First-principles data

We ran r2SCAN on CoGe2 (Cmce) (+1.5% biaxial strain in the (001) plane, other dimensions held) (remark: without LO-TO splitting) and found that its top zone-centre optical mode is 275 1/cm.
When Ag3AsO4 (P-43n) is calculated with PBEsol (remark: without LO-TO splitting), the top zone-centre optical mode is 729 1/cm.
We ran GFN1-xTB (tight binding) on In3Al3NP5 (P3m1, #156) (remark: without LO-TO splitting) and found that its top zone-centre optical mode is 437 1/cm.
We ran r2SCAN on CdMg3TeSSe2 (Amm2, #38) (remark: without LO-TO splitting) and found that its top zone-centre optical mode is 318 1/cm.
When ZrCuAl2 (P4/mmm, #123) is calculated with r2SCAN (remark: without LO-TO splitting), the top zone-centre optical mode is 354 1/cm.
When MgNb2Ru3 (P4/mmm, #123) is calculated with r2SCAN (remark: without LO-TO splitting), the top zone-centre optical mode is 341 1/cm.
When ZrMoS4 (Pmmn, #59) (+3.6% [100] uniaxial strain, lateral dimensions fixed) is calculated with rVV10 (remark: without LO-TO splitting), the top zone-centre optical mode is 359 1/cm.
When MgPtPdSn (F-43m, #216) is calculated with HSEsol (remark: without LO-TO splitting), the top zone-centre optical mode is 258 1/cm.
We ran r2SCAN on B2 iron monosilicide (+3% biaxial strain in (001), no Poisson relaxation) (remark: without LO-TO splitting) and found that its top zone-centre optical mode is 288 1/cm. Experiment gives unstrained FeSi (cubic B20, P213) a highest zone-centre phonon of 454 cm⁻¹ (single crystal, 4 K, far-infrared reflectivity).
When V8Pd (I4/mmm, #139) is calculated with r2SCAN (remark: without LO-TO splitting), the top zone-centre optical mode is 331 1/cm.
When V4GaSn (P4/mmm, #123) is calculated with r2SCAN (remark: without LO-TO splitting), the top zone-centre optical mode is 344 1/cm.
When Cr2Mn3Al (P4/mmm, #123) (at 20 gigapascals) is calculated with PBEsol (remark: without LO-TO splitting), the top zone-centre optical mode is 430 1/cm.
We ran PBEsol on AgGaI4 (I-4) (at 3 GPa) (remark: without LO-TO splitting) and found that its top zone-centre optical mode is 224 1/cm.
When yttrium orthoaluminate (Pnma, #62) is calculated with r2SCAN (remark: without LO-TO splitting), the top zone-centre optical mode is 737 1/cm.
When orthorhombic-I hafnium oxide (Pbca, #61) is calculated with PBEsol (remark: without LO-TO splitting), the top zone-centre optical mode is 769 1/cm. Experiment gives HfO2 (P21/c) a highest zone-centre phonon of 773 cm⁻¹ (Raman scattering).
We ran PBEsol on InAl2P2Sb (I-4m2) (at 4 GPa) (remark: without LO-TO splitting) and found that its top zone-centre optical mode is 424 1/cm.
When C49 zirconium disilicide (-2% (001) biaxial strain) is calculated with PET-OMat-S (machine-learned potential) (remark: without LO-TO splitting), the top zone-centre optical mode is 426 1/cm.
When InGaAlSb3 (Cc, #9) is calculated with MACE-MPA-0 (machine-learned potential) (remark: without LO-TO splitting), the top zone-centre optical mode is 288 1/cm.
When Cu3AsS4 (Pmn21) (-0.5% biaxial strain in the (100) plane) is calculated with MACE-MPA-0 (machine-learned potential) (remark: without LO-TO splitting), the top zone-centre optical mode is 298 1/cm.
We ran r2SCAN on Mn2RhB2 (Cmmm, #65) (remark: without LO-TO splitting) and found that its top zone-centre optical mode is 788 1/cm.
When Ti2ZrS4Se2 (P3m1, #156) is calculated with r²SCAN+D3(BJ) (remark: without LO-TO splitting), the top zone-centre optical mode is 363 1/cm.
We ran PET-MAD-S 1.6 (machine-learned potential) on CdZnSeTe (P3m1, #156) (-4.5% (0001) biaxial strain) (remark: without LO-TO splitting) and found that its top zone-centre optical mode is 232 1/cm.
We ran CHGNet 0.3.0 (machine-learned potential) on TaRuO4 (Cmmm, #65) (remark: without LO-TO splitting) and found that its top zone-centre optical mode is 619 1/cm.
We ran r2SCAN on Ga4B2As3Sb3 (P3m1, #156) (+1% (0001) biaxial strain) (remark: without LO-TO splitting) and found that its top zone-centre optical mode is 631 1/cm.
We ran PBEsol on CsRbThGeS4 (P2/m) (remark: without LO-TO splitting) and found that its top zone-centre optical mode is 298 1/cm.
We ran r2SCAN on SnHg2MgTe4 (I-4, #82) (remark: without LO-TO splitting) and found that its top zone-centre optical mode is 226 1/cm.
We ran HSE06 on Gd3ScC (Pm-3m) (remark: without LO-TO splitting) and found that its top zone-centre optical mode is 193 1/cm.
We ran r2SCAN on In5Ga2P5As2 (R3m) (at 1 GPa) (remark: without LO-TO splitting) and found that its top zone-centre optical mode is 372 1/cm.
When yttrium niobate (C2/m, #12) is calculated with r2SCAN (remark: without LO-TO splitting), the top zone-centre optical mode is 847 1/cm. In the lab, YNbO4 (M fergusonite (monoclinic), C2/c) shows a highest zone-centre phonon of 815 cm⁻¹ (powder, Raman-active modes only, Raman spectroscopy).
When NiCuAl2 (P4/mmm, #123) (keeping the NiPtAl2 lattice) is calculated with PBEsol (remark: without LO-TO splitting), the top zone-centre optical mode is 318 1/cm.
We ran optB88-vdW on NaSrGaF6 (P312, #149) (remark: without LO-TO splitting) and found that its top zone-centre optical mode is 498 1/cm.
When MgZn4Te5 (I-4) is calculated with r2SCAN (remark: without LO-TO splitting), the top zone-centre optical mode is 254 1/cm.